formula; space group; case; measured; theory; remark; result
ordered ZnS0.5Se0.5; P-4m2; under biaxial strain of -3% in the (001) plane; -; Stillinger-Weber (force field); -; V/N 20.9 Å³ per atom
Ti; P6/mmm; under an applied pressure of 6 GPa; -; GFN1-xTB (tight binding); -; softest optical mode frequency at q = 0 (negative if unstable) -59.16 cm⁻¹
3C-SiC; F-43m; -; volume = 10.35 Å³/atom (diffraction); PBEsol; -; V/N 10.3 Å³ per atom
cubic Laves phase HfW2; -; uniaxial strain ε = -0.5% along [111]; -; PBE; -; "density of electronic states g(E) within roughly 0.2 eV on either side of the Fermi level 0.436 states/eV per atom; strain energy per atom 0.389 meV atom⁻¹; uniaxial normal stress (compression negative) -1.351 GPa"
ScAuGe; P6_3mc; (0001)-plane biaxial strain: -4.5%, cell clamped out of plane; -; PBEsol; -; "nearest-neighbor distance averaged over all atoms 2.558 Å; shortest Ge–neighbor distance in the first coordination shell 2.471 Å; first-shell Ge bond distance (max.) 3.134 Å"
B2 ScCd; Pm-3m; -; -; PBEsol; -; V/N 21.2 Å³ per atom
cubic ZnSe; -; under biaxial strain of +1% in the (001) plane; unstrained ZnSe (F-43m): band gap = 2.82 eV; GW (G₀W₀@PBE); -; calculated energy gap 2.29 eV
CsCl-type MgLa; -; uniaxial strain ε = +2% along [001]; unstrained MgLa (Pm-3m): volume = 31.29 Å³/atom (diffraction); PET-OMat-S (machine-learned potential); -; V/N 31.3 Å³ per atom
Ag2In; R-3m; -; -; PBEsol; -; "phonon-limited in-plane resistivity ρab at 300 K 6.066 μΩ·cm; 300 K lattice-scattering resistivity along c 6.686 μΩ·cm; total EPC strength λ 0.384; electron MFP at 300 K 14.67 nm"
RhRu; P3m1; -; -; PBEsol; -; "calculated density 12.60 g cm⁻³; nearest-neighbor distance averaged over all atoms 2.632 Å; a-axis lattice constant 2.678 Å; unit-cell parameter c 8.657 Å; mean distance between the ruthenium site and the 12 closest atoms 2.655 Å"
GaAl2N3; I4/mmm; -; -; LDA; -; harmonic mean of the directional hole effective masses 0.715 m_e
Nowotny–Juza LiZnP; -; uniaxial strain ε = -2.25% along [111]; unstrained LiZnP (F-43m): highest zone-centre phonon = 363 cm⁻¹ (Raman scattering); PBEsol; without LO-TO splitting; top zone-centre optical mode 401 cm⁻¹
MgHgSe2; P-4m2; on the lattice of MgCdSe2; -; PBEsol; -; "stiffness matrix element C33 59.82 GPa; stiffness matrix element C44 20.25 GPa; Poisson's ratio (Voigt–Reuss–Hill average) 0.378; speed of sound (longitudinal, polycrystalline) 3.475 km s⁻¹; vt (polycrystal) 1.541 km s⁻¹; elastic-constant Debye temperature TD 172.3 K"
Ga2PBi; I-42d; -; -; PBEsol; -; "calculated density 6.283 g cm⁻³; nearest-neighbor distance averaged over all atoms 2.463 Å; a-axis lattice constant 5.887 Å; unit-cell parameter c 11.57 Å; mean distance between the bismuth site and the 4 closest atoms 2.711 Å"
ordered Si0.5Ge0.5; Pmma; under biaxial strain of -1.5% in the (001) plane; -; Tersoff (force field); -; "strain energy per atom 4.603 meV atom⁻¹; avg. in-plane stress (+ = tension) -2.339 GPa"
Sr3CaS4; Pm-3m; -; -; PBEsol; -; calculated energy gap 2.25 eV